With r2SCAN meta-GGA, we obtain for a neutral O vacancy (next to 3 Be and 1 Mg) in MgBeO2 in P3m1 (36-atom cell, from the pure elements) (remark: doubtful: it includes the strain energy of another functional's geometry) a defect formation energy of 6.81 eV.

Calculations on 1T-palladium ditelluride (under -1% of biaxial strain in the (0001) plane) with DFT-LDA yield a near-Fermi-level density of states (DOS, window half-width ≈ 0.4 eV) of 0.478 states/eV per atom.

With DFT-LDA, we obtain for a (11-20) slab of ferroelectric lithium niobate in R3c (10.4 Å film) an ionization energy of 6.87 eV.

Calculations on MgGeO2 in P21/m with DFT (PBE) yield a mass density of 3.799 g/cm3, an average nearest-neighbor distance ⟨d_NN⟩ of 1.943 angstrom, an a-axis length of 4.780 angstrom, a lattice parameter b of 3.192 angstrom, a unit-cell parameter c of 7.463 angstrom and a lattice angle β of the conventional cell of 98.22 deg.

Calculations on VWNb2O8 in P2/m with r2SCAN meta-GGA yield a near-Fermi-level density of states (DOS, window half-width ≈ 0.4 eV) of 0.385 states/eV per atom, a spin polarization near the Fermi level of 33.46 % and a maximum spin magnetic moment on a single atom of 1.256 Bohr magnetons.

With DFT (PBE), we obtain for a substitutional vanadium impurity at the Ge site (site 2 of 3) in Ge3Si3N8 in Cc (1 in 6) an a-axis length of 8.096 angstrom, a lattice parameter b of 14.03 angstrom, a unit-cell parameter c of 5.845 angstrom, an average distance from the impurity site to the 4 nearest atoms of 1.862 angstrom and a per-atom volume change ΔV/V_0 of 0.561 %.

Calculations on a (001) slab of rocksalt zirconium nitride (11.5 Å film) with WC (remark: doubtful: it includes the strain energy of another functional's geometry) yield a surface energy σ of 1.61 J/m^2.

With MS2, we obtain for Al2NP in P3m1 a calculated HOMO-LUMO gap of 0.000 eV.

Calculations on a (010) slab of MoWGeSi3 in Amm2 (9.2 Å film) with DFT (PBE) (remark: doubtful) yield a near-Fermi-level density of states (DOS, window half-width ≈ 0.2 eV) of 0.517 states/eV per atom.

Calculations on Ti2NbN3 in Pmmm with r2SCAN meta-GGA yield an a-axis length of 3.037 angstrom, a lattice parameter b of 4.308 angstrom and a unit-cell parameter c of 9.137 angstrom.

With PBE+D3(BJ), we obtain for HfZrN2Cl2 in R3m an a-axis length of 3.582 angstrom, a unit-cell parameter c of 27.55 angstrom, a mass density of 5.998 g/cm3, an average nearest-neighbor distance ⟨d_NN⟩ of 2.325 angstrom and a mean interlayer spacing ⟨d⟩ of 9.182 angstrom.

As measured, GeO2 (P3121) has a volume of 13.53 Å³/atom (diffraction). With PET-OMAD-S (machine-learned potential), we obtain for hexagonal germanium dioxide a V/N of 13.6 Å^3/atom.